Calculated properties

According to r2SCAN+rVV10, PtSiS (Pmn2_1) has a volume per atom of 17 Å³ per atom.
According to r2SCAN meta-GGA, Sr2NiRh3O8 (R-3m) has a volume per atom of 13 Å³ per atom.
According to r2SCAN meta-GGA, MgZr3N4 (Pm-3m) has a volume per atom of 12 Å³ per atom.
According to vdW-DF-cx, ReNBr2 (Imm2) has a volume per atom of 22 Å³ per atom.
At the r2SCAN+U level, KScMo3O8 (P6_3mc) shows a volume per atom of 16 Å³ per atom.
According to DFT (PBEsol), Mo2Co (I4/mcm) has a volume per atom of 14 Å³ per atom.
Experimentally, Ag2SeO3 (P21/c) has a volume of 14.53 Å³/atom (diffraction). According to r2SCAN+rVV10, Ag2SeO3 (P2_1/c) has a volume per atom of 14 Å³ per atom.
According to r2SCAN meta-GGA, Rb3Y2ScSe2S4 (P-3m1) has a volume per atom of 27 Å³ per atom.
According to r2SCAN meta-GGA, VB4 (Pnnm) has a volume per atom of 8 Å³ per atom.
According to r2SCAN meta-GGA, Cu3Ge (P63/mmc) has a volume per atom of 12 Å³ per atom.
In experiments on AlTaO4 (C2/m), the volume is 11.73 Å³/atom (diffraction). At the r2SCAN meta-GGA level, AlTaO4 (P2/c) shows a volume per atom of 10 Å³ per atom.
According to HSE06 hybrid DFT, CsInWO4BrCl (P-1) has a volume per atom of 24 Å³ per atom.
At the vdW-DF-cx level, MgAs2Te4 (R-3m) shows a volume per atom of 28 Å³ per atom.
According to r2SCAN meta-GGA, Hf3MoAl2 (P-3m1) has a volume per atom of 18 Å³ per atom.
At the r2SCAN meta-GGA level, ScTiCoZn (F-43m) shows a volume per atom of 16 Å³ per atom.
At the r2SCAN+rVV10 level, Ba10O9 (P4/mmm) shows a volume per atom of 22 Å³ per atom.
According to r2SCAN meta-GGA, elpasolite Cs2NaYF6 (Fm-3m) has a volume per atom of 18 Å³ per atom.
At the DFT (PBEsol) level, YZrTiN3 (P3m1) shows a volume per atom of 12 Å³ per atom.
According to r2SCAN meta-GGA, Tl3Ti(AsO4)3 (P2_13) has a volume per atom of 15 Å³ per atom.
As measured, Ti3O5 (C2/c) has a volume of 10.68 Å³/atom (300 K, diffraction). According to r2SCAN+U, gamma-Ti3O5 has a volume per atom of 11 Å³ per atom.
At the r2SCAN meta-GGA level, LaLu2ScTe6 (Cmc2_1) shows a volume per atom of 34 Å³ per atom.
At the r2SCAN+U level, MgW4O12 (P1) shows a volume per atom of 12 Å³ per atom.
According to r2SCAN meta-GGA, CaDyTiNbO4N2 (P2_1) has a volume per atom of 12 Å³ per atom.
According to r2SCAN+U, Ni3MnSc4O12 (P-1) has a volume per atom of 10 Å³ per atom.
At the r2SCAN+rVV10 level, PtCdBi (F-43m) shows a volume per atom of 23 Å³ per atom.
According to HSE06 hybrid DFT, Zn4GeO6 (R3) has a volume per atom of 13 Å³ per atom.
According to r2SCAN meta-GGA, Si2O(O2)3 (R-3m) has a volume per atom of 17 Å³ per atom.
At the HSE06+D3 level, ZnI2 (Ibam) shows a volume per atom of 36 Å³ per atom.
At the r2SCAN+D4 level, NbMo7AsSe (P4mm) shows a volume per atom of 17 Å³ per atom.
At the r2SCAN meta-GGA level, BeZnSi2P4 (I-4) shows a volume per atom of 18 Å³ per atom.
According to r2SCAN meta-GGA, Cu4MgNb2Te8 (C222) has a volume per atom of 30 Å³ per atom.
At the r2SCAN meta-GGA level, LaNi4Pd8 (I4/mmm) shows a volume per atom of 15 Å³ per atom.